Simulation summary

Ti2TaNbC3 (Cm, No. 8) by PBEsol -> atomic volume 11.7 Å³/atom
LiYbAg2Sb2 (P-3m1, No. 164) by PBEsol -> atomic volume 21.3 Å³/atom
MgCN2 (R-3m, No. 166), -1% uniaxial deformation along [0001] by rev-vdW-DF2 -> effective mass of electrons 0.95 m₀
tetragonal CHN (I4mm), at 3 GPa by HSE06+D3 -> volumetric strain -22.18 %
LaBiO2 (R-3m, No. 166) by PBEsol -> DOS within ~0.2 eV of E_F 0.149 states/eV per atom
RbBrCl2 (R-3m, No. 166) by PBEsol -> effective mass of electrons 0.97 m₀
Sb2Au2Sn (P3m1, No. 156) by PBEsol -> ΔE_f 0.01 eV per atom
Nb8CuNi3Ag12 (R-3m, No. 166) by PET-OMat-S (machine-learned potential) (remark: without LO-TO splitting) -> top zone-centre optical mode 311 1/cm
MnIr2 (Cmcm, No. 63) by SevenNet-0 (machine-learned potential) (remark: not the ground state) -> ΔE_f -0.13 eV per atom
CaBi3Fe3TiO12 (R3, No. 146) by MACE-MPA-0 (machine-learned potential) -> lowest q = 0 optical phonon frequency ν_opt (minus sign if imaginary) 55.81 1/cm
V6Cr5Al (Immm, No. 71) by r2SCAN -> DOS within ~0.4 eV of E_F 0.890 states/eV per atom
BaCo3Cu2 (P6/mmm) by MACE-MPA-0 (machine-learned potential) (remark: without LO-TO splitting) -> top zone-centre optical mode 220 1/cm
CsLaCdTe3 (Cmcm, No. 63), +0.75% uniaxial deformation along [100] by r2SCAN -> atomic volume 41.1 Å³/atom [experimental value: unstrained CsLaCdTe3 (Cmcm): volume = 39.28 Å³/atom (293 K, diffraction)]
In3BSb4 (Amm2, No. 38) by r2SCAN -> DOS within ~0.2 eV of E_F 0.077 states/eV per atom
Zr2CrAu (P4/mmm, No. 123), in the unit cell of Zr2MoAu by PBEsol+DMFT -> largest screened d-shell local moment in the paramagnetic phase 0.649 μ_B, maximum equal-time d-shell moment 2.050 μ_B, quasiparticle mass enhancement 1.266
Hf2TaW6 (C2/m, No. 12) by PBEsol -> ΔE_f 0.02 eV per atom